Experiment gives Cd1 Se4 Sn1 Tl2 (I-42m) a band gap of 1.39 eV (optical). According to r²SCANh, Cd1 Se4 Sn1 Tl2 (space group I-42m) (structure from r2SCAN with the rVV10 vdW correction) has a calculated Eg^dir of 1.36 eV.

Experiment gives PrH2 (Fm-3m) a volume of 13.80 Å³/atom (diffraction). At the PET-OMat (a learned potential that was trained on PBE), at its own relaxed structure and not DFT's level, PrH2 (space group Fm-3m) shows a cell volume per atom of 14.2 Å^3/atom.

In experiments on Ca1 O5 Te2 (P21/c), the volume is 16.87 Å³/atom (293 K, diffraction). At the r²SCAN0 level, Ca1 O5 Te2 (space group P2_1/c) shows a cell volume per atom of 16.9 Å^3/atom.

As measured, Y3Fe5O12 (Ia-3d) has a Debye temperature of 567 K (garnet, 293 K, from elastic constants, from room-temperature elastic constants). According to HSE06+D3, Y3Fe5O12 garnet has a Debye temperature of 574 K.

At the DFT (LDA) level, Br9 Rb3 Sb2 (space group P-3m1) shows an E_f of -1.12 eV/atom.

When Sr2MgSi2O7 (P-421m) is measured, the formation enthalpy is -921.74 kcal/mol (298 K). According to revTPSS, Sr-åkermanite (Sr2MgSi2O7) has an E_f of -3.04 eV/atom.

According to LAK, Ba2 O11 Te2 V2 (space group P2_1/m) has a unit cell dimension a of 7.592 angstrom, a lattice constant b of 7.723 angstrom, a c-axis lattice parameter of 9.701 angstrom and a unit cell parameter beta of 93.65 degrees.

In the lab, Pb7Bi4Se13 (C2/m) shows a volume of 28.80 Å³/atom (300 K, diffraction). At the OFR2 level, Pb7Bi4Se13 (space group C2/m) shows a cell volume per atom of 28.7 Å^3/atom.